Crystal & Space group & Theory & Result & experiment \\
\hline
LiMnVF6 & P321 & r2SCAN+U & volume 11.3 Å³ per atom & volume 11.32 Å³/atom (293 K, diffraction) \\
Pb$_2$CrO$_4$(TeO$_3$) & P2$_1$/c & r2SCAN & electrons per atom (filled shells, Pb 6s) 1.9; band centre from the valence band top (filled shells, Pb 6s) -5.31 eV; electrons per atom (filled shells, Pb 6p) 0.9; band centre from the valence band top (filled shells, Pb 6p) -3.04 eV; electrons per atom (filled shells, Cr 3d) 3.9; band centre from the valence band top (filled shells, Cr 3d) -4.18 eV & - \\
intermetallic V$_5$W$_6$Mo & Immm & r2SCAN & states at the Fermi level 0.57 per eV per atom & - \\
YAgO$_2$ (yttrium silver oxide) & P6$_3$/mmc & r2SCAN & hole mass (in the ab plane) 2.2 m_e; hole mass (along c) 6.1 m_e & - \\
intermetallic Sc$_3$HfCu$_4$ & R$\bar{3}$m & r2SCAN & states at the Fermi level 0.70 per eV per atom & - \\
Na$_3$HBrCl & P2$_1$/m & r2SCAN+rVV10 & electrons per atom (filled shells, H 1s) 1.6; band centre from the valence band top (filled shells, H 1s) -0.43 eV; electrons per atom (filled shells, Br 4p) 5.7; band centre from the valence band top (filled shells, Br 4p) -2.42 eV; electrons per atom (filled shells, Cl 3p) 5.8; band centre from the valence band top (filled shells, Cl 3p) -3.06 eV & - \\
Ni$_5$Zn$_2$As (nickel zinc arsenide) & I4/mmm & r2SCAN & states at the Fermi level 0.60 per eV per atom & - \\
K$_5$CoO$_2$S & P4/mmm & r2SCAN+rVV10 & calculated least direct gap 0.81 eV & - \\
C$_4$H$_4$CuIN$_2$S & P$\bar{1}$ & r2SCAN+rVV10 & bulk over shear modulus 2.17; longitudinal sound speed 3.11 km/s; transverse sound speed 1.66 km/s; mean sound speed 1.86 km/s; Debye temperature 234 K; minimum lattice thermal conductivity 0.64 W/(m K) & - \\
Rb$_2$PuBr$_2$Cl$_4$ & C2/m & r2SCAN+rVV10 & magnetic moment 0.00 μB per atom & - \\
PbZnMnF$_6$ (lead zinc manganese fluoride) & P$\bar{3}$1c & HSE06 & sizes of the largest moments within atomic spheres (Mn) 4.28 μB & - \\
intermetallic V$_3$W$_2$Mo$_3$ & Immm & r2SCAN & resistivity times mean free path along worst axis 10.5 ×10⁻¹⁶ Ω m² & - \\
intermetallic LiMgAuSn & F$\bar{4}$3m & r2SCAN & elastic constant (C11) 76.1 GPa; elastic constant (C12) 68.1 GPa; elastic constant (C44) 49.2 GPa & - \\
intermetallic BaPt$_4$Ga$_6$ & P$\bar{6}$m2 & r2SCAN & mean Bader charge (Ba) 1.27 e; mean Bader charge (Pt) -1.18 e; mean Bader charge (Ga) 0.58 e & - \\
CdAsCl & P2$_1$/m & r2SCAN+rVV10 & electrons per atom (filled shells, Cl 3p) 5.7; band centre from the valence band top (filled shells, Cl 3p) -4.08 eV & - \\
intermetallic ThRuIn & C2/m & r2SCAN & mean Bader basin volume (Th) 23.8 Å³; mean Bader basin volume (Ru) 22.3 Å³; mean Bader basin volume (In) 23.6 Å³ & - \\
Sr3V2S8 & R-3m & r2SCAN & mean Bader basin volume (Sr) 19.8 Å³; mean Bader basin volume (V) 9.4 Å³; mean Bader basin volume (S) 29.8 Å³ & - \\
intermetallic Zr$_{12}$PtIn$_3$ & P4/mmm & r2SCAN & interband ε2 (3 eV) 13; interband ε2 (5 eV) 6.7 & - \\
KYTe2 & R-3m & r2SCAN+rVV10 & shear modulus 20.4 GPa; Young's modulus 50.6 GPa; Poisson ratio 0.24; density 4.55 g/cm³; hydrostatic bulk modulus 32.1 GPa; universal anisotropy index 0.84 & - \\
intermetallic Sr$_2$AuZn$_4$Al$_3$ & P$\bar{4}$m2 & r2SCAN & interband ε2 (3 eV) 9.2; interband ε2 (5 eV) 4.9 & - \\
C$_5$H$_5$F$_3$N$_2$O$_3$ & P2$_1$/c & r2SCAN+rVV10 shifted to the HSE06 gap & onset of direct absorption at 1 per μm 4.55 eV; calculated onset above band gap 0.02 eV; onset of direct absorption at 10 per μm 4.60 eV; direct absorption at 589 nm 0.00 per μm; efficiency of an ideal solar cell 0.5 μm thick by direct absorption 0.0 % & - \\
FeSi & C2/m & r2SCAN & mean Bader charge (Fe) -0.18 e; mean Bader charge (Si) 0.18 e & - \\
KNiAsO4 & R-3 & r2SCAN+U & hole mass (in the ab plane) 8.2 m_e & - \\
C$_{26}$H$_{28}$Cl$_2$CuN$_4$Se$_4$ & P$\bar{1}$ & r2SCAN+rVV10 & formation energy -0.03 eV per atom & - \\